Calculated properties

Task: estimate the HSE result for cubic AlCr₄Mo (F4̄3m).
Answer: Hill-averaged Poisson ratio 0.313, speed of sound (longitudinal, polycrystalline) 7.384 km s⁻¹, shear sound speed (polycrystalline) 3.851 km s⁻¹ and elastic Debye temperature θ_D 553.9 K

In the lab, C5H5Cl3Ti (P21/m) at ambient pressure shows a volume of 14.71 Å³/atom (296 K, diffraction).
Task: estimate the PET-OMAD-S+D3(BJ) (machine-learned potential) result for monoclinic C₅H₅Cl₃Ti (P2₁/m) (under an applied pressure of 1.5 GPa).
Answer: V/N 12 Å^3/atom